TaNb2N3 (P-62m, #189) | DFT-PBE | DOS near EF (about ±0.4 eV) 0.196 states/eV per atom
ordered Hf0.5Zr0.5TaO4 (Pm, #6), uniaxial strain ε = -3% along [100] | DFT (r2SCAN) | DOS near EF (about ±0.4 eV) 0.390 states/eV per atom | strain energy per atom 7.269 meV atom⁻¹ | σ (uniaxial, tension positive) -6.952 GPa
Zr3WMo2N6 (P3m1, #156), pressure: 20 GPa | DFT-PBEsol | DOS near EF (about ±0.4 eV) 0.411 states/eV per atom
Lu2CoAl8 (P4/mmm, #123), pressure: 12 GPa | DFT (LDA) | DOS near EF (about ±0.4 eV) 0.288 states/eV per atom
Ti3C2Ge (P63/mmc) | DFT-PBE | DOS near EF (about ±0.4 eV) 0.308 states/eV per atom
TiHf3Se4Te4 (P3m1), on the lattice of TiPt3Se4Te4 | DFT (LDA) | DOS near EF (about ±0.4 eV) 0.323 states/eV per atom
WIr3O8 (C2/m), +1.5% biaxial strain in the (100) plane, other dimensions held | DFT-PBEsol | DOS near EF (about ±0.4 eV) 0.428 states/eV per atom
HfNbO4 (Pmmn, #59) | DFT (r2SCAN) (remark: doubtful) | DOS near EF (about ±0.4 eV) 0.508 states/eV per atom
hexagonal Mn5Si3 | WC | DOS near EF (about ±0.4 eV) 0.862 states/eV per atom | spin polarization around the Fermi energy -2.16 % | maximum site-projected spin moment 2.752 μ_B [measured: ordered moment = 2.3 μB (for Mn, the largest of the sites' moments)]
Nb2CN (Imma, #74), uniaxial strain ε = +0.5% along [100] | DFT-PBE (remark: doubtful) | DOS near EF (about ±0.4 eV) 0.439 states/eV per atom
ZrWMo2S8 (Pmm2, #25) | GFN1-xTB (tight binding) (remark: doubtful: it relaxed to a cell whose proportions differ from the given one's by over 8%) | DOS near EF (about ±0.4 eV) 0.334 states/eV per atom | GH 22.92 GPa | E_VRH 60.29 GPa | Poisson's ratio (Hill) 0.315
ordered PdGe0.25Si0.75 (Pmc21, #26), at the lattice parameters of Ni4GeSi3 | DFT-PBE | DOS near EF (about ±0.4 eV) 0.197 states/eV per atom